Simulation summary

With DFT (r2SCAN), we obtain for a substitutional arsenic impurity at the germanium site (As(Ge)) in Rb₂CdGe in Cmcm (1 in 8) an a of 10.99 Å, a b of 8.477 Å, a c-axis lattice parameter of 6.367 Å, a mean dopant–neighbour distance over the 2 closest atoms of 2.652 Å and a change in average atomic volume of -0.765 %.
With DFT (r2SCAN), we obtain for a substitutional arsenic impurity at the germanium site (As(Ge)) (next to 1 Si and 3 Sn) in SnGe₄Si in P3m1 (1 in 16) an a of 4.112 Å, a c-axis lattice parameter of 10.02 Å, a mean dopant–neighbour distance over the 4 closest atoms of 2.586 Å and a change in average atomic volume of 0.911 %.
With DFT (r2SCAN), we obtain for Fe substituting for Cu in LaScCu4 in Cmmm (1 in 16) an a of 4.250 Å, a b of 7.375 Å, a c-axis lattice parameter of 6.914 Å, a mean dopant–neighbour distance over the 7 closest atoms of 2.649 Å and a change in average atomic volume of 0.423 %.
Calculations on a substitutional tantalum impurity at the titanium site (Ta(Ti)) in Pb₂ZrTiO₆ in R3m (1 in 4) with DFT (r2SCAN) yield an a of 5.756 Å, a c-axis lattice parameter of 14.28 Å, a mean dopant–neighbour distance over the 6 closest atoms of 1.991 Å and a change in average atomic volume of 0.952 %.
Calculations on a substitutional bromine impurity at the tellurium site (Br(Te)) in ordered Li₂Te₀.₂₅S₀.₇₅ in Pm3̄m (1 in 4) with DFT (r2SCAN) yield an a of 5.872 Å, a mean dopant–neighbour distance over the 8 closest atoms of 2.727 Å and a change in average atomic volume of -1.290 %.
Calculations on BeZnSeTe in P3m1 with DFT-PBEsol yield an a of 3.962 Å, a c-axis lattice parameter of 6.524 Å, a mass per unit volume of 5.260 g/cm3, a ⟨dNN⟩ of 2.330 Å and a mean Zn–neighbor distance (4 nearest neighbors) of 2.486 Å.
With DFT (r2SCAN), we obtain for a substitutional tungsten impurity at the titanium site (W(Ti)) (site 2 of 3) in ordered Hf₀.₂₅Ti₀.₇₅N in C2/m (1 in 18) an a of 10.12 Å, a b of 3.058 Å, a c-axis lattice parameter of 10.61 Å, a mean dopant–neighbour distance over the 6 closest atoms of 2.191 Å and a change in average atomic volume of 0.240 %.
Calculations on a substitutional antimony impurity at the tin site (Sb(Sn)) in BaPtGaSn₂ in I4mm (10% Sb) with DFT (r2SCAN) yield an a of 4.795 Å, a c-axis lattice parameter of 10.98 Å, a mean dopant–neighbour distance over the 4 closest atoms of 2.852 Å and a change in average atomic volume of -0.021 %.
Calculations on a substitutional platinum impurity at the copper site (Pt(Cu)) in chalcopyrite CuAlSe₂ (1 in 8) with DFT (r2SCAN) yield an a of 5.605 Å, a c-axis lattice parameter of 11.08 Å, a mean dopant–neighbour distance over the 4 closest atoms of 2.501 Å and a change in average atomic volume of 0.755 %.
Calculations on Nb₂Ir₉Rh in P4/mmm with DFT-PBEsol yield an a of 3.860 Å and a c-axis lattice parameter of 11.60 Å.
Calculations on CrFe₄Ir₄ in I4/mmm with DFT (r2SCAN) (remark: doubtful) yield an a of 8.029 Å, a c-axis lattice parameter of 3.729 Å, a mean Fe–neighbor distance (12 nearest neighbors) of 2.672 Å and a mean Cr–neighbor distance (12 nearest neighbors) of 2.647 Å.
Calculations on BaAl₂Ge₂ in I4/mmm with DFT-PBEsol yield an a of 4.248 Å, a c-axis lattice parameter of 12.60 Å, a mass per unit volume of 4.914 g/cm3, a ⟨dNN⟩ of 2.771 Å and a shortest interatomic distance d_min of 2.608 Å. In experiments on BaAl2Ge2 (I4/mmm), a = 4.185, c = 13.453 Å (diffraction).